First-principles data

At the GW (G₀W₀@PBE) level, wurtzite magnesium sulphide (space group P6_3mc, no. 186) shows a calculated bandgap of 5.13 eV.

At the WC level, NaLi2Bi (space group Fm-3m, no. 225) shows a calculated bandgap of 0.40 eV.

According to HSE03, In2GaAs3 (space group P-3m1, no. 164) has a calculated bandgap of 0.00 eV.

According to PBE, LuS (lutetium monosulfide) (space group Fm-3m, no. 225) (constrained to the LaS lattice) has a calculated bandgap of 0.00 eV.

At the HSE06@PBE level, α-beryllium sulphate ((001) biaxial strain, ε = +1.2%) shows a calculated bandgap of 8.98 eV.

At the PBEsol level, CsRb3Pd2C4 (space group Cm) shows a calculated bandgap of 1.55 eV.

At the WC level, Na2Te (space group Fm-3m) (-0.8% biaxial strain in the (001) plane) shows a calculated bandgap of 2.11 eV.

According to PBE, Mo3Al5 (space group P4/mmm) (on the lattice of Nb3Al5) has a calculated bandgap of 0.00 eV.

At the PBE0@PBE level, CdPbSe2 (space group P-4m2, no. 115) shows a calculated bandgap of 2.04 eV.

According to r²SCAN, ordered In0.5Ga0.5P0.5Sb0.5 (space group P4mm, no. 99) (constrained to the InGaAsSb lattice) has a calculated bandgap of 0.00 eV.

According to PBEsol, rock-salt rubidium bromide has a calculated bandgap of 4.23 eV. Experiment gives RbBr (Fm-3m) a band gap of 7.4 eV (rocksalt).

According to LDA, RhAl3 (space group P-6m2, no. 187) has a calculated bandgap of 0.00 eV.

According to LAK, InB2N2P (space group P3m1) has a calculated bandgap of 0.76 eV.

At the GW (G₀W₀@PBE) level, Al2BAs3 (space group I-4m2, no. 119) ((110) biaxial strain, ε = -1.5%) shows a calculated bandgap of 1.32 eV.

According to HSE03, antifluorite dimagnesium silicide (uniaxial [111] strain of +1.2%) has a calculated bandgap of 0.42 eV. As measured, unstrained Mg2Si (antifluorite, Fm-3m) has a band gap of 0.77 eV (0 K).

At the PBEsol level, calcite calcium carbonate (space group R-3c, no. 167) shows a calculated bandgap of 5.04 eV.

At the r2SCAN+rVV10 level, α-lanthanum carbide shows a calculated bandgap of 0.00 eV. As measured, it has a band gap of 0 eV (a metal, no gap).

According to PBE, Al3PAs2 (space group I-4m2) (on the lattice of Al3PSb2) has a calculated bandgap of 0.89 eV.

At the GW (G₀W₀@PBE) level, c-boron monophosphide shows a calculated bandgap of 1.96 eV. Experimentally, it has a band gap of 2.1 eV.

According to HSE06, antifluorite lithium sulphide has a calculated bandgap of 4.67 eV.

At the PBE level, PtCu3 (space group Pm-3m) (at 12 GPa) shows a calculated bandgap of 0.00 eV. As measured, PtCu3 (ordered L1_2, Pm-3m) at ambient pressure has a band gap of 0 eV (metallic, no gap).

At the HSE06@PBE level, zinc-blende beryllium selenide shows a calculated bandgap of 3.45 eV. Experiment gives BeSe (F-43m) a band gap of 4.2 eV.

At the r²SCAN level, CsCl-type ScAg (under 7.5 GPa) shows a calculated bandgap of 0.00 eV.

At the PBEsol level, AuIn2 (space group Fm-3m) (-0.8% biaxial strain in the (001) plane) shows a calculated bandgap of 0.00 eV. As measured, unstrained AuIn2 (Fm-3m) has a band gap of 0 eV (a metal, no gap).

At the LDA level, AgCuS (space group Cmcm) (remark: doubtful: the gap is so narrow that the bands may be crossed or inverted) shows a calculated bandgap of 0.10 eV. In the lab, AgCuS (room-temperature orthorhombic (beta), Cmc21) shows a band gap of 0.9 eV (optical diffuse reflectance).

According to GLLB-SC, orthorhombic iron disulphide (under 10 GPa) has a calculated bandgap of 1.85 eV.

At the LDA level, Ga2NP (space group P3m1, no. 156) (constrained to the Al2NP lattice) shows a calculated bandgap of 0.00 eV.

According to PBEsol0, K2PdBr4 (potassium tetrabromopalladate) (space group P4/mmm, no. 123) has a calculated bandgap of 3.15 eV. Experiment gives it an optical gap of 1.82 eV (single crystal, 8 K, optical absorption).

According to GFN1-xTB (tight binding), ordered Ge0.25Si0.75 (space group P-4m2, no. 115) (+3.6% (110) biaxial strain, out-of-plane dimension fixed) has a calculated bandgap of 0.16 eV.

According to PBE, TiMoGe2 (space group P4mm) has a calculated bandgap of 0.00 eV.

According to r²SCAN, Ti3WAl2C2 (space group P3m1, no. 156) has a calculated bandgap of 0.00 eV.

According to PBEsol, CdPb3F8 (space group Pm-3m, no. 221) has a calculated bandgap of 4.10 eV.